Simulation summary

ZnLiCl3, freestanding sheet by DFT (LDA) => theoretical widest gap near the Fermi level 4.457 eV, theoretical gap between filled and empty levels 4.457 eV
Mg2SiO4 (magnesium orthosilicate) in Fd-3m, no. 227, C-for-O substitution (C_O), 1 out of 32 by DD-RSH-CAM => theoretical widest gap near the Fermi level 6.332 eV, theoretical gap between filled and empty levels 6.332 eV, net spin moment of the cell 2 μB, largest spin moment on one atom 1.042 μB [observed: undoped Mg2SiO4 (forsterite, Pnma): band gap = 8.8 eV (298 K, approximate value)]
Ho2CN2O2 in P-3m1, no. 164, Lu-for-Ho substitution (Lu_Ho), 1 out of 8 by SOGGA => theoretical widest gap near the Fermi level 0.403 eV, theoretical gap between filled and empty levels 0.403 eV
Li2TlGaSe4 in I-4 by DFT-r2SCAN => theoretical widest gap near the Fermi level 1.675 eV, theoretical gap between filled and empty levels 1.675 eV
Bi2SrO4 in C2/m, no. 12, Sc-for-Bi substitution (Sc_Bi) (site 1 of 2), 1 out of 8 by DFT-HSE06 => theoretical widest gap near the Fermi level 3.526 eV, theoretical gap between filled and empty levels 3.526 eV
Cu3KSe2 in C2/m, no. 12, neutral vacancy on the Se sublattice (V_Se) (6-fold site), supercell size: 36 atoms by DFT-PBEsol => theoretical widest gap near the Fermi level 0.547 eV, theoretical gap between filled and empty levels 0.547 eV
Ag2CuAsSe4 in I-4, Ge substituting for As, 1 in 5 by DFT-HSE06 => theoretical widest gap near the Fermi level 0.589 eV, theoretical gap between filled and empty levels 0.000 eV
Nb6Mg3O11 in P-3m1, no. 164, As-for-Mg substitution (As_Mg) (4-fold site), 1 out of 6 by DFT-HSE06 => theoretical widest gap near the Fermi level 0.942 eV, theoretical gap between filled and empty levels 0.000 eV
TeO3 in R-3c, Ca substituting for Te, 1 in 8 by DFT-HSE06 => theoretical widest gap near the Fermi level 0.952 eV, theoretical gap between filled and empty levels 0.000 eV, net spin moment of the cell 4 μB, largest spin moment on one atom 0.513 μB [observed: undoped TeO3 (VF3-type rhombohedral (phase I, beta-TeO3), R-3c): band gap = 3.25 eV (powder)]
Sr2SnO4 (strontium orthostannate) in Cmce, no. 64, Pb-for-Sr substitution (Pb_Sr), 1 out of 8 by DFT (LDA) => theoretical widest gap near the Fermi level 2.772 eV, theoretical gap between filled and empty levels 2.772 eV [observed: undoped Sr2SnO4 (Cmce): optical gap = 4.6 eV (roughly, at an unstated temperature, by optical absorption)]
half-Heusler PdZrGe, Ni-for-Pd substitution (Ni_Pd), 1 out of 16 by DFT-HSE06 => theoretical widest gap near the Fermi level 0.817 eV, theoretical gap between filled and empty levels 0.817 eV
K5CuSb2 in R-3m, Ag substituting for Cu, 1 in 4 by DSH => theoretical widest gap near the Fermi level 1.869 eV, theoretical gap between filled and empty levels 1.869 eV
Ti3SiO8 in Cm, Hf substituting for Ti (5-fold site), 1 in 9 by B3PW91 => theoretical widest gap near the Fermi level 4.731 eV, theoretical gap between filled and empty levels 4.731 eV
Ga7InTeSe7 in P1, no. 1, neutral vacancy on the Ga sublattice (V_Ga) (site 3 of 7), supercell size: 32 atoms by r2SCAN+D3(BJ) (remark: doubtful: the moment doesn't fit the electron count, so bands are partly filled on this k-mesh) => theoretical widest gap near the Fermi level 0.780 eV, theoretical gap between filled and empty levels 0.000 eV
Cs2AgBiBr6 in I4/mmm by DFT-PBEsol => theoretical widest gap near the Fermi level 1.095 eV, theoretical gap between filled and empty levels 1.095 eV [observed: Cs2AgBiBr6 (double perovskite (elpasolite)): band gap = 2.1 eV (indirect, approximate)]
SnHf3O8 in P2, no. 3 by GW (G0W0 from r2SCAN) => theoretical widest gap near the Fermi level 5.764 eV, theoretical gap between filled and empty levels 5.764 eV
HfSc2BaO6 in Pmc21, no. 26, neutral antisite Sc on the Ba sublattice (Sc_Ba), supercell size: 40 atoms by DFT-HSE06 => theoretical widest gap near the Fermi level 5.179 eV, theoretical gap between filled and empty levels 0.000 eV
Pt2Sn3S8Se2 in P3m1, no. 156, Sb-for-S substitution (Sb_S) (site 5 of 8), 1 out of 24 by HSE06+D3(BJ) => theoretical widest gap near the Fermi level 0.287 eV, theoretical gap between filled and empty levels 0.000 eV
Pb25Na2Se27 in I4mm, no. 107, mid pair by DFT-PBEsol => theoretical widest gap near the Fermi level 0.351 eV, theoretical gap between filled and empty levels 0.000 eV
titanium dioxide(B) in C2/m, no. 12, Se-for-O substitution (Se_O) (site 2 of 4), 1 out of 24 by GFN1-xTB (tight binding) (remark: doubtful) => theoretical widest gap near the Fermi level 0.924 eV [observed: TiO2 (TiO2 (B), C2/m): band gap = 3.0 eV (n-type)]
SnCd3Te4 in I-42m, no. 121 by BEEF-vdW => theoretical widest gap near the Fermi level 0.727 eV, theoretical gap between filled and empty levels 0.727 eV
chalcopyrite AgAlSe2 in I-42d, Ti substituting for Al, 1 in 10 by DD-r2SCANH (remark: doubtful) => theoretical widest gap near the Fermi level 2.371 eV [observed: undoped AgAlSe2 (I-42d): band gap = 2.55 eV]
CuLaS2 in P21/c, no. 14 by DFT-HSE06 => theoretical widest gap near the Fermi level 2.295 eV, theoretical gap between filled and empty levels 2.295 eV
NbTaLi2O6 in P4mm, no. 99, Ti-for-Nb substitution (Ti_Nb), 1 out of 4 by DFT-HSE06 (remark: doubtful: a hybrid seldom loses a moment, so this one has probably kept a false state from its start) => theoretical widest gap near the Fermi level 3.389 eV, theoretical gap between filled and empty levels 0.000 eV, net spin moment of the cell 0.000 μB, largest spin moment on one atom 0.000 μB